Crystal, Space group, System, Method, Cell volume per atom [Å^3/atom], experiment
AlScLu2O6, I4/m, at 9 GPa, PBEsol, 10, -
GaAl2, I4/mmm, -1.6% uniaxial strain along [100], PET-OMat-S (machine-learned potential), 17, -
ε-Ag3Sn, Pmmn, +2.4% biaxial strain in the (010) plane, CHGNet 0.3.0 (machine-learned potential), 20, unstrained Ag3Sn (Pmmn): volume = 18.49 Å³/atom (diffraction)
SnSi3C2Ge2, P3m1, -, rVV10, 17, -